First-principles data

Calculations on HfMo₃N₄ (C2/m) with vdW-DF-cx yield a computed band gap of 0.00 eV.
With mTASK, we obtain for Ba₂SrZr₂HfO₉ (P3̄m1) an electron effective mass of 0.53 m_e.
Calculations on Cd₃Mg₃Se₂Te₄ (Cm) with MACE-MPA-0 (machine-learned potential) yield a lowest optical phonon at the zone centre (negative if imaginary) of 32.56 cm⁻¹.
With mBEEF, we obtain for Y2MnNi4As3 (P-4m2) (remark: doubtful: it includes the strain energy of another functional's geometry) a formation energy of -0.84 eV/atom.
With r2SCAN+rVV10, we obtain for SrCa₃Au₄ (P3m1) a formation energy of -0.55 eV/atom.
Calculations on ScHfN (P6̄m2) (at 2.5 GPa) with PET-MAD-S 1.6 (machine-learned potential) yield a volume of 15.0 Å³/atom.
Calculations on Fe₇Pt₃PdNi₃ (P4mm) with r2SCAN yield a bulk modulus of 200 GPa.
With SCAN, we obtain for InAlTe₂ (Cm) (remark: doubtful: it includes the strain energy of another functional's geometry) a formation energy of -0.40 eV/atom.
With rVV10, we obtain for Al₃S₄ (C2/m) a formation energy of -1.01 eV/atom.
Experiment gives MgGeO3 (phase not stated) a refractive index of 1.755 (at 589 nm, middle principal value). Calculations on post-perovskite MgGeO3 (Cmcm) with PBEsol yield an onset of strong absorption (10 per μm) of 4.404 eV, a reflectance at 589 nm of 12.22 %, a refractive index at 589 nm of 2.075, an extinction coefficient at 589 nm of 0.000, a refractive index at 193 nm of 2.347 and an extinction coefficient at 193 nm of 0.395.
Experimentally, YNbO4 (C2/c) has a volume of 12.22 Å³/atom (diffraction). Calculations on fergusonite YNbO4 (C2/c) with PBEsol yield a volume of 12.1 Å³/atom.
Calculations on Fe₂CoNi₉ (P4/mmm) with r2SCAN (remark: doubtful: it includes the strain energy of another functional's geometry) yield a formation energy of -0.07 eV/atom.